Compound; Space group; System; expt.; Method; Volume [Å³ per atom]
ScInN2; Cm; -; -; BLYP; 12.9
tetragonal ZrSe2; #137; -; -; PET-MAD-S 1.6 (machine-learned potential); 24.5
CdGeI4; Pm; -; -; PET-MAD-S 1.6+D3(BJ) (machine-learned potential); 35.6
rhombohedral ZnSiO3; #155; uniaxial strain ε = +4.5% along [11-20]; unstrained ZnSiO3 (C2/c): volume 11.05 Å³/atom (diffraction); PBEsol; 9.1
hexagonal HfN; #194; NiAs-type starting geometry; HfN (Fm-3m): volume 11.53 Å³/atom (diffraction); PET-OMAD-S (machine-learned potential); 11.8
Cu2NiSn; Amm2; +1.2% uniaxial strain along [010]; unstrained Cu2NiSn (Fm-3m): volume 13.26 Å³/atom (diffraction); PBEsol; 13.3
tetragonal CrMoC2; #123; -; -; MACE-MPA-0 (machine-learned potential); 9.4
orthorhombic Pb2BiVO6; #38; -; Pb2BiVO6 (Pc): volume 16.36 Å³/atom (diffraction); PBEsol; 16.7